Calculated properties

At the TPSS level, a Pb_In center (site 1 of 5) in In5Sb4Bi (Cm, #8) (1/15 substitution) shows a theoretical gap between filled and empty levels of 0.000 eV.
At the HSE06@PBE level, hexagonal LaCl3 shows a theoretical smallest direct gap of 6.617 eV. When it is measured, the optical gap is 6.53 eV (10 K, luminescence excitation spectrum).
At the HSE06@PBE level, the monoclinic HfO2 (010) surface (t_film = 10.3 Å) shows a theoretical smallest direct gap of 3.228 eV. Measurements on bulk HfO2 (monoclinic, P21/c) find a smallest direct gap of 5.61 eV (powder, 300 K, diffuse reflectance).
At the SevenNet-l3i5 (machine-learned potential) level, the LiAgF4 (001) surface (P2_1/c, #14) (t_film = 12.1 Å) shows a surface energy of 0.09 J/m2.